Simulation summary

Task: estimate the hybrid DFT (HSE06) result for Bi substituting for S in CuCNS in P63mc (1 in 8) (remark: doubtful: the moment doesn't fit the electron count, so bands are partly filled on this k-mesh).
Answer: theoretical largest eigenvalue gap in the neighborhood of the Fermi level 1.624 eV, theoretical electronic gap between occupied and empty levels 0.000 eV, total spin moment ms of the cell 0.802 Bohr magnetons and largest atomic spin magnetic moment 0.252 Bohr magnetons
As measured, undoped CuCNS (P63mc) has a band gap of 3.6 eV.

Q: What does RS-DDH give for a neutral K-site vacancy (V(K)) (8-fold site) in K2P3 in Fddd, No. 70 (40-atom simulation cell)?
A: The theoretical largest eigenvalue gap in the neighborhood of the Fermi level is 1.558 eV, the total spin moment ms of the cell is 1 Bohr magnetons and the largest atomic spin magnetic moment is 0.086 Bohr magnetons.

Task: estimate the hybrid DFT (HSE06) result for Bi substituting for Si (site 1 of 3) in HP2-SiS2 in P21/c (1 in 12) (remark: doubtful: a missing or small moment may come from starting with too little spin, or none).
Answer: theoretical largest eigenvalue gap in the neighborhood of the Fermi level 2.277 eV, theoretical electronic gap between occupied and empty levels 0.000 eV, total spin moment ms of the cell 0.000 Bohr magnetons and largest atomic spin magnetic moment 0.000 Bohr magnetons

Q: What does r2SCANh give for Sb replacing Ag (Sb(Ag)) in delafossite AgGaO2 in R-3m, No. 166 (1/7 substitution) (remark: doubtful: a hybrid seldom loses a moment, so this one has probably kept a false state from its start)?
A: The theoretical largest eigenvalue gap in the neighborhood of the Fermi level is 1.197 eV, the theoretical electronic gap between occupied and empty levels is 0.000 eV, the total spin moment ms of the cell is 0.000 Bohr magnetons and the largest atomic spin magnetic moment is 0.000 Bohr magnetons.
Experimentally, undoped AgGaO2 (α, R-3m) has a band gap of 2.4 eV.

Q: What does hybrid DFT (HSE06) give for a neutral S-site vacancy (V(S)) (site 1 of 3) in ordered ZnS0.375Se0.625 in R3m, No. 160 (48-atom simulation cell)?
A: The theoretical largest eigenvalue gap in the neighborhood of the Fermi level is 2.263 eV and the theoretical electronic gap between occupied and empty levels is 2.263 eV.

Q: What does r2SCAN+rVV10 give for Hf substituting for Ti in tetragonal BaTiO3 in P4mm (1 in 8)?
A: The theoretical largest eigenvalue gap in the neighborhood of the Fermi level is 2.376 eV and the theoretical electronic gap between occupied and empty levels is 2.376 eV.
In experiments on undoped BaTiO3 (tetragonal, P4mm), the band gap is 3.2 eV.

Q: What does HSE12s give for a neutral Br-site vacancy (V(Br)) in vacancy-ordered double perovskite Br6Cs2Te (36-atom simulation cell)?
A: The theoretical largest eigenvalue gap in the neighborhood of the Fermi level is 1.441 eV, the theoretical electronic gap between occupied and empty levels is 1.441 eV, the total spin moment ms of the cell is 1 Bohr magnetons and the largest atomic spin magnetic moment is 0.471 Bohr magnetons.
Measurements on undoped Br6Cs2Te (Fm-3m) find an optical gap of 1.9 eV (powder, absorption edge).

Task: estimate the hybrid DFT (HSE06) result for Ru replacing W (Ru(W)) in monoclinic O4WZn (1/4 substitution) (remark: doubtful).
Answer: theoretical largest eigenvalue gap in the neighborhood of the Fermi level 1.819 eV

Task: estimate the r2SCAN+D3(BJ) result for a two-dimensional (2D) nanosheet of Bi2F12Zn (remark: doubtful).
Answer: theoretical largest eigenvalue gap in the neighborhood of the Fermi level 4.715 eV

Q: What does DFT (r2SCAN) give for Fe replacing In (Fe(In)) in In2O7Si2 in Fd-3m, No. 227 (1/8 substitution)?
A: The theoretical largest eigenvalue gap in the neighborhood of the Fermi level is 1.405 eV and the theoretical electronic gap between occupied and empty levels is 1.405 eV.

Q: What does evGW0@r2SCAN give for a neutral F vacancy (site 4 of 4) in InNH5OF4 in P-1 (24-atom cell)?
A: The theoretical largest eigenvalue gap in the neighborhood of the Fermi level is 3.905 eV and the theoretical electronic gap between occupied and empty levels is 3.066 eV.

Task: estimate the hybrid DFT (HSE06) result for monoclinic Cu2S3Sn.
Answer: theoretical largest eigenvalue gap in the neighborhood of the Fermi level 0.776 eV and theoretical electronic gap between occupied and empty levels 0.776 eV